Simulation summary

With PBE+D4, we obtain for BaAlAsO3F2 in P-62c, #190 a theoretical minimum direct band gap of 2.579 eV. With GGA-PBEsol, we obtain for Cd2HgS3 in Imm2, #44 (-1.5% biaxial strain in the (001) plane) a longest Cd–neighbour distance in the first coordination sphere of 2.517 angstrom and an out-of-plane strain ε_⊥ for the (001) orientation of 2.216 %. Calculations on Pd3Ni5 in P2/m, #10 with MACE-MPA-0 (machine-learned potential) yield a shear modulus (VRH average) of 77.28 GPa and a VRH-averaged elastic modulus E of 203.4 GPa. Calculations on VTaO4 in Cmmm, #65 (at 5 GPa) with PW91 yield an average DOS within approximately ±0.2 eV of the Fermi level of 0.531 states/eV per atom, a spin polarization near the Fermi level of 95.31 % and a largest atomic spin magnetic moment of 1.753 μ_B. With PET-MAD-S 1.6 (machine-learned potential), we obtain for Mo4Cr4CN7 in P3m1, #156 (+2.4% biaxial strain in the (0001) plane) a volume of 9.5 Å^3/atom. With GGA-PBEsol, we obtain for ZrPdSe4 in P2/m, #10 an average DOS within approximately ±0.2 eV of the Fermi level of 0.343 states/eV per atom. Calculations on PbZrO3 in P4mm, #99 (+3.6% biaxial strain in the (100) plane) with GGA-PBEsol yield an effective mass of electrons of 0.34 m0. With GGA-PBEsol, we obtain for LaYNi2O6 in P4/mmm, #123 a theoretical band gap E_g of 0.00 eV. Calculations on Y3PbC in Pm-3m, #221 with WC yield a theoretical band gap E_g of 0.00 eV. Experimentally, unstrained Ba2YNbO6 (Fm-3m) has a band gap of 3.8 eV (powder, diffuse reflectance). With HSE06@PBE, we obtain for cubic double perovskite Ba2YNbO6 (+1.5% biaxial strain in the (110) plane) a theoretical minimum direct band gap of 4.688 eV. With GGA-PBEsol, we obtain for cubic perovskite MgTiO3 a shear modulus (VRH average) of 91.57 GPa, a VRH-averaged elastic modulus E of 237.3 GPa, a single-crystal elastic constant C11 of 363.4 GPa, a single-crystal elastic constant C12 of 108.5 GPa and a single-crystal elastic constant C44 of 73.21 GPa. With HSE06, we obtain for GeSi5 in C2/m, #12 (+1% uniaxial strain along [010]) a theoretical band gap E_g of 1.07 eV. With LDA, we obtain for ordered Sn0.25Ge0.25Si0.5O2 in Imm2, #44 an effective mass of electrons of 0.32 m0. Experimentally, unstrained RbLaS2 (R-3m) has a = 4.296 Å (X-ray diffraction). Calculations on RbLaS2 in R-3m (-1% biaxial strain in the (0001) plane) with GGA-PBE yield a cell length a of 4.281 angstrom, a unit cell dimension c of 23.21 angstrom, a D_calc of 3.900 g/cc, a mean nearest-neighbour distance of 3.033 angstrom, a shortest bond length from La to its first coordination sphere of 2.911 angstrom and a longest La–neighbour distance in the first coordination sphere of 2.911 angstrom. Calculations on TaWTe4 in P-6m2, #187 (+0.75% shear strain between [1-100] and [0001]) with rev-vdW-DF2 yield an average DOS within approximately ±0.2 eV of the Fermi level of 0.545 states/eV per atom, an energy relative to the unstrained structure of 0.087 meV atom⁻¹ and a tangential stress of 0.139 GPa. Calculations on VSSe in P3m1, #156 with AM05 (remark: doubtful) yield a magnetic moment of 0.00 μB/atom. With r²SCAN, we obtain for Na3YBr6 in Fm-3m, #225 (at 4 GPa) a volume of 29.9 Å^3/atom. Calculations on ordered W0.25Mo0.75S2 in Imm2, #44 with PET-OMat-S+D3(BJ) (machine-learned potential) yield a volume of 17.5 Å^3/atom. Calculations on ordered Sr0.5Ca0.5TiO3 in Cmcm, #63 (+1% biaxial strain in the (001) plane) with GGA-PBE yield a volume of 12.0 Å^3/atom. With GGA-PBEsol, we obtain for B2 MnPd in Pm-3m, #221 (+1% uniaxial strain along [001]) a D_calc of 9.491 g/cc, a mean nearest-neighbour distance of 2.637 angstrom, a shortest bond length from Pd to its first coordination sphere of 2.637 angstrom, a longest Pd–neighbour distance in the first coordination sphere of 2.637 angstrom and an average transverse strain of -0.748 %. Calculations on Ag3Cu2NiSn2 in Pm, #6 (+4.5% biaxial strain in the (001) plane) with GGA-PBEsol yield a cell length a of 5.165 angstrom, a lattice parameter b of 4.675 angstrom, a unit cell dimension c of 5.497 angstrom, a D_calc of 9.348 g/cc, a mean nearest-neighbour distance of 2.677 angstrom and a shortest bond length from Ni to its first coordination sphere of 2.587 angstrom. With GGA-PBEsol, we obtain for LaPt2B2C in I4/mmm, #139 an average DOS within approximately ±0.2 eV of the Fermi level of 0.377 states/eV per atom. Calculations on TiRu3Al6 in Amm2, #38 (+1% biaxial strain in the (010) plane) with r²SCAN yield a cell length a of 4.397 angstrom, a lattice parameter b of 4.324 angstrom, a unit cell dimension c of 15.02 angstrom, a D_calc of 5.967 g/cc, a mean nearest-neighbour distance of 2.570 angstrom and a shortest bond length from Ti to its first coordination sphere of 2.658 angstrom. As measured, Cs2SiF6 (Fm-3m) has a formation enthalpy of -2801 kJ/mol (298 K). Calculations on Cs2SiF6 in Fm-3m with PBEsol+D3 yield an E_f of -3.40 eV per atom.